Computed values

Compound, Space group, experiment, Method, Bulk modulus B [GPa]
gahnite (ZnAl2O4), -, "bulk modulus 207 GPa (spinel, single crystal, 298 K, adiabatic, Brillouin scattering)", revPBE+D3, 195
L12 Cu3Au, #221, bulk modulus 152 GPa, PBEsol, 171
W5B21, #176, -, "PET-OMAD, Reuss's bound at 300 K, on a structure that the potential relaxed and DFT didn't", 251
xenotime TmPO4, -, "bulk modulus 144 GPa (zircon, 300 K, high-pressure XRD)", "revPBE, Reuss's bound, as under hydrostatic pressure", 122
wolframite InTaO4, -, "bulk modulus 179 GPa (powder, X-ray diffraction under pressure)", SCAN, 183
cubic perovskite SrTiO3, -, bulk modulus 176 GPa, HSE06, 194
rutile GeO2, -, "bulk modulus 265 GPa (rutile type, K' fixed at 4, high-pressure X-ray diffraction)", "vdW-DF-cx, Reuss's bound, as under hydrostatic pressure", 222
Mg2Si, Fm-3m, bulk modulus 55 GPa, BEEF-vdW, 51